Simulation summary

(11-20)-oriented Si3Ge2Sn surface [#156], 8.1 Å film, hydrogen-capped
functional: HSE06
conduction band minimum below the vacuum level: 3.19 eV

CGeSi14 [P-42m], As substituting for Si (site 4 of 5), 1 in 28
functional: r2SCAN
remark: doubtful
energy of substitution: 0.53 eV

TiTaGe2Si2 [C2]
functional: PET-OMat-S (machine-learned potential)
bulk modulus B_0: 145 GPa

CaAlAs (calcium aluminum arsenide) [#156], (11-20) surface, 5.9 Å film
functional: PET-MAD-S 1.6 (machine-learned potential)
surface energy σ: 0.79 J m⁻²

In3Ga3Se4Te2 [#8]
functional: LDA
theoretical minimum vertical band gap: 0.204 eV

Sn2GeSeTe2 [#156]
functional: PBE
theoretical widest band gap in the vicinity of the Fermi level: 0.213 eV
theoretical occupied-unoccupied gap: 0.213 eV

TiGaCl6 (titanium gallium chloride) [#146], 2D slab, 1 layer
functional: HSE06
theoretical bandgap: 2.16 eV

OsSb2 (osmium antimonide), (100) surface slab, about 9 Å thick, with As for the outermost Sb
functional: r2SCAN
work function: 4.93 eV

Ta2VNb3C6 (tantalum vanadium niobium carbide) [#12]
functional: PET-OMAD-S (machine-learned potential)
bulk modulus B_0: 286 GPa

ordered InP0.25As0.5Sb0.25 [#156], neutral point defect As(Sb), 32-atom cell
functional: PBEsol
theoretical occupied-unoccupied gap: 0.000 eV

ordered Hf0.25Zr0.25Ti0.5S2 [#3]
functional: PBE
harmonic average of the effective mass of holes over crystal directions: 0.251 m_e
G_H: 39.11 GPa
isotropic Young's modulus in the Voigt–Reuss–Hill (VRH) scheme: 95.46 GPa
highest zone-center phonon frequency of the computed cell: 379.6 1/cm
mixing enthalpy with respect to P21212 ZrTiS4 and P21212 HfTiS4: 0.077 meV atom⁻¹

TaWN2 (tantalum tungsten nitride) [#156], (11-20) surface, 6.1 Å film
functional: PBE
remark: doubtful: it includes the strain energy of another functional's geometry
surface energy σ: 1.31 J m⁻²

P-AuBr, 2D slab, 1 layer
functional: HSE06@PBE
VBM depth below vacuum: 5.81 eV

(001)-oriented β-SnF2 surface [#19], 16.5 Å film
functional: PBEsol
conduction band minimum below the vacuum level: 2.35 eV

cassiterite (SnO2)
functional: PBE
V/N: 12.5 Å³/atom
lab value: volume 11.91 Å³/atom (diffraction)

Zr3MoN4 (zirconium molybdenum nitride) [#187], point defect Hf(Zr) (site 2 of 2), 1 in 12
functional: PBE
density of states within about 0.4 eV of the Fermi energy: 0.529 states/eV per atom